DFT (PBE) gives FeZrO3 in R3c a ρ of 5.487 g cm⁻³, an average nearest-neighbor distance of 2.070 Å, an a-axis lattice constant of 5.350 Å, a c lattice constant of 14.29 Å and a mean Fe-site bond distance (CN = 6) of 2.146 Å.

DFT (PBEsol) predicts that AuSi<sub>2</sub>N<sub>3</sub> in Cmc2<sub>1</sub> (remark: doubtful) has a directional harmonic mean hole mass ⟨1/m<sub>h</sub>*⟩⁻¹ of 1.590 m_e.

LAK gives CsBiSeTe in Pmm2 a theoretical energy gap of 0.16 eV.

DFT (PBE) gives Li in Im-3m a volume per atom of 20.3 Å3/atom. In experiments on Li (Im-3m), the volume is 21.05 Å³/atom (20 K, diffraction).

DFT-LDA predicts that Hf<sub>3</sub>Si<sub>3</sub>N<sub>8</sub> in P-6 has an E<sub>form</sub> of -1.47 eV atom⁻¹.

TPSS predicts that Sr2ZrSnO6 in P4/mbm has an electron effective mass of 0.37 m_e.

PET-OMat-S (machine-learned potential) predicts that Mn<sub>2</sub>FeTe<sub>3</sub> in R32 has a lowest zone-center optical phonon frequency (negative if imaginary) of 63.36 cm^-1.

B3LYP gives ordered Sn<sub>0.5625</sub>Si<sub>0.4375</sub> in Cm (+3.6% biaxial strain in the (001) plane, other dimensions held) a theoretical energy gap of 0.55 eV.

r2SCAN meta-GGA gives an isolated sheet of TiBr<sub>2</sub> an ionisation energy of 4.60 eV.

HSE06@PBE gives Sn<sub>2</sub>PtS<sub>5</sub>Se in P3m1 (-1% uniaxial strain along [0001]) a theoretical smallest direct gap of 2.022 eV.

vdW-DF predicts that CaNi<sub>4</sub>O<sub>8</sub> in R-3m has a magnetic moment per atom of 0.14 Bohr magnetons per atom.

rev-vdW-DF2 gives Pt2Ga in P-62m a volume per atom of 15.2 Å3/atom. As measured, Pt2Ga (Pmma) has a volume of 14.74 Å³/atom (diffraction).

PET-OMat-S+D3(BJ) (machine-learned potential) gives 2H-WSe<sub>2</sub> (+2% biaxial strain in the (0001) plane) a volume per atom of 20.6 Å3/atom. As measured, unstrained WSe2 (P63/mmc) has a volume of 20.15 Å³/atom (diffraction).

DFT (PBEsol) gives rock-salt SnTe in Fm-3m (+2.4% uniaxial strain along [110]) a volume per atom of 31.4 Å3/atom. Experimentally, unstrained SnTe (Fm-3m) has a volume of 31.45 Å³/atom (diffraction).

DFT (PBEsol) predicts that ordered Mg<sub>0.5</sub>Zn<sub>0.5</sub>Se in P3m1 (+0.75% uniaxial strain along [0001]) has a volume per atom of 24.3 Å3/atom.

DFT (PBE) gives PdNiSi<sub>2</sub> in Pmn2<sub>1</sub> (+1% biaxial strain in the (100) plane) an a-axis lattice constant of 3.363 Å, a length of lattice vector b of 5.494 Å, a c lattice constant of 5.985 Å, a ρ of 6.646 g cm⁻³, an average nearest-neighbor distance of 2.363 Å and a minimum distance from Si to its nearest neighbors of 2.361 Å.

GW (G₀W₀@PBEsol) predicts that O3-NaScO<sub>2</sub> in R-3m (+1.5% biaxial strain in the (0001) plane) has a theoretical energy gap of 6.49 eV.

r2SCAN meta-GGA predicts that ordered HgSe<sub>0.5</sub>Te<sub>0.5</sub> in R3m has a volume per atom of 32.6 Å3/atom.

PBE+D3(BJ) predicts that ordered WS<sub>1.75</sub>Se<sub>0.25</sub> in P3m1 (at 2 GPa) has a theoretical smallest direct gap of 1.465 eV.

PBE+D3(BJ) predicts that ordered AlSe<sub>0.75</sub>S<sub>0.25</sub> in P3m1 (+1.5% biaxial strain in the (0001) plane) has a theoretical energy gap of 1.14 eV.

DFT-LDA predicts that ordered Mg<sub>0.5</sub>Hg<sub>0.5</sub>Se in R3m (+2% biaxial strain in the (10-10) plane) has a volume per atom of 27.2 Å3/atom.

DFT (PBE) gives zinc-blende HfC in F-43m an incompressibility of 159 GPa. In experiments on HfC (Fm-3m), the bulk modulus is 241 GPa (298 K).

MACE-MPA-0 (machine-learned potential) gives AuCrSe<sub>2</sub> in P-3m1 a volume per atom of 20.4 Å3/atom.

DFT (PBEsol) gives hexagonal GaP a directional harmonic mean hole mass ⟨1/m<sub>h</sub>*⟩⁻¹ of 0.234 m_e. Measurements on GaP (F-43m) find a hole mass of 0.6 m_e (single value).